Computed values

cubic C in No. 227 / GW (G0W0@PBE) / theoretical direct band gap 7.368 eV [observed: smallest direct gap 7.4 eV (diamond, 298 K)]
antifluorite Li2S in Fm-3m, +1.5% biaxial strain in the (110) plane / DFT (PBEsol) / theoretical direct band gap 4.042 eV
tetragonal ordered Mg0.5Zn0.5O in No. 123, +2.4% biaxial strain parallel to (110), zero out-of-plane strain / hybrid DFT (HSE06) / theoretical direct band gap 4.178 eV [observed: Mg0.5Zn0.5O (alloy, P63mc): band gap 4.5 eV (film)]
Ca3NSb in Pm-3m, -3% biaxial strain in the (111) plane / DFT (PBEsol) / theoretical direct band gap 0.168 eV
rhombohedral AlBNAs in No. 160, biaxially strained by -1% in the (0001) plane / DFT (LDA) / theoretical direct band gap 0.680 eV
rhombohedral ordered Mg0.5Zn0.5Se in No. 166, -3.6% strain applied along the [0001] axis / r²SCAN+rVV10 / theoretical direct band gap 1.048 eV
half-Heusler MgLiAs, under 20 GPa / GW (G0W0@PBEsol) / theoretical direct band gap 4.086 eV
trigonal Hf2N2S in No. 164, under 12 GPa / DFT (LDA) / theoretical direct band gap 1.879 eV